Simulation summary

formula, space group, system, theory, remark, result, experiment
KCu6P2, #123, -, "r2SCAN, from the Fermi surface", -, average unscreened plasma frequency 4.61 eV, -
MgGa2SiN4, I-42m, -, "PBEsol, with HSE06's band energies", -, "relative contribution of acoustic phonons to the resistivity for conduction electrons, to the nearest 5 per cent 15 %; electron momentum relaxation time 120 fs; μn from full matrix elements, maximum over axes 720 cm²/(V s); thermopower magnitude at an electron density of 10¹⁸ cm⁻³ from the same model 290 μV/K; m*_DOS (electrons, HSE06 bands) 0.29 m0; basal-plane electron mobility (tetragonal, trigonal or hexagonal crystal) 720 cm²/(V s)", -
Mg3Nb6O11, #164, -, DFT-r2SCAN, without LO-TO splitting, highest phonon wavenumber at q = 0 (without LO–TO splitting) 709 cm-1, -
La3HfO, Pm-3m, -, "Eliashberg theory (on r2SCAN's linear response, with PBEsol's spin-orbit correction)", -, "γ (r2SCAN, with SOC correction if any) 18.50 mJ/(mol K²); anisotropic Migdal–Eliashberg critical temperature Tc (r²SCAN, SOC-corrected where applicable) 2.6 K; λep 0.65; Tc (isotropic Migdal–Eliashberg) 2.2 K; relative spread of the superconducting gap over the Fermi surface (r2SCAN, with any SOC correction) 57 %; intrinsic London penetration depth 65 nm", -
α-nickel pyrophosphate, -, -, r2SCAN+U, -, ΔEf -2.10 eV per atom, -
YSc2S3, #164, -, DFT-r2SCAN, -, ΔEf -2.15 eV per atom, -
SrWN3, #1, -, DD-RSH-CAM with spin-orbit coupling, -, calculated band gap 2.19 eV, -
sudburyite (palladium antimonide), #194, -, r2SCAN with the coupling to phonons, -, γ (r2SCAN) 3.06 mJ/(mol K²), -
AgIn3P2Te2, #115, temperature: 300, DFT-HSE06, -, "κL along the highest-κL direction (BTE, HSE06, 300 K) 3.64 W/m-K; isotopically pure mean κL at 300 K (HSE06, BTE) 2.98 W/m-K; 4ph share of the total scattering rate of heat-carrying phonons at 300 K (HSE06 phonon BTE) 26.0 %; cutoff MFP giving half of the total lattice thermal conductivity at 300 K by the BTE with the HSE06 hybrid functional 26.2 nm; a-axis lattice thermal conductivity at 300 K (BTE, HSE06) 3.64 W/m-K; κ_lat along the b axis at 300 K from the phonon Boltzmann equation in HSE06 3.64 W/m-K", -
Pb5TeO8, #14, -, DFT-HSE06, -, calculated band gap 3.24 eV, -
alpha-SnS, Pnma, -, r2SCAN+rVV10, -, ΔEf -0.52 eV per atom, "formation enthalpy -110 kJ/mol, or -0.57 eV/atom (298 K, thermochemical tables)"
Ti2ZnN, Cmcm, -, DFT-r2SCAN, -, "electrical resistivity of a square nanowire 8 nm wide at 300 K (r2SCAN, with any SOC correction) 47.7 μΩ·cm; τ_Drude(300 K) 9.4 fs; ρph(77 K) from Ziman's formula (r2SCAN, with any SOC correction) 5.86 μΩ·cm; r2SCAN plasma frequency 3.09 eV; (1/ρ)(dρ/dT) of the phonon-limited resistivity at 300 K in r2SCAN with any SOC correction 0.415 % per K; r2SCAN electrical resistivity anisotropy ratio (max/min, including any SOC correction) 2.16", -
ZrWO4, P2/c, -, derived from Berry phases for the Born charges (r2SCAN+U), -, maximum principal-axis Born charge Z* for W 5.83 e, -
Ba2GeAs2, #14, -, a fit to the RPA's screening (on r2SCAN's bands), -, inverse screening radius 1.16 Å⁻¹, -
Rh5Ge3, #55, -, "r2SCAN, for the best-conducting or the mean polarisation", above a zero of ε1 at 0.53 eV that is too damped to count, lowest plasmon excitation energy (polarization-averaged or polarized along the best-conducting direction) 20.93 eV, -
CuCd2(PO4)2, #2, -, Boltzmann equation in the hybrid HSE06, without scattering by spins, "HSE06 Boltzmann-transport lattice thermal conductivity anisotropy (highest/lowest direction) at 300 K 1.41; lattice thermal conductivity along the least conductive direction at 300 K (BTE, HSE06) 3.31 W/m-K; orientationally averaged κph at T = 300 K from the BTE with HSE06 force constants 4.09 W/m-K", -
ThMn2Si2, #139, -, DFT-r2SCAN, -, elastic shear modulus 78 GPa; Young's modulus 189 GPa, -
Zr2N, #136, -, DFT-r2SCAN, -, mean atomic volume 16.1 Å^3/atom, -
IrGa4Al(100), #140, -, DFT-r2SCAN, -, γ_surf 1.09 J/m2, -
BaSr3Ti4O12, P4/mmm, -, r2SCAN+rVV10, -, mean atomic volume 12.0 Å^3/atom, -
Sc3ZrN4, Cmmm, -, isotropic Eliashberg theory in r2SCAN, -, Tc (isotropic Migdal–Eliashberg) 0.0 K, -
ScInS3, I41/amd, -, DFT-r2SCAN, -, static dielectric constant 13.0, -
Mg3HgSe4, P-43m, -, phonons at Γ and the response to a field (r2SCAN+rVV10), -, εs (AMSET input) 9.2; ħω_po 21 meV, -
MoIr3, #194, -, DFT-r2SCAN, -, mean atomic volume 14.4 Å^3/atom, volume 14.29 Å³/atom (diffraction)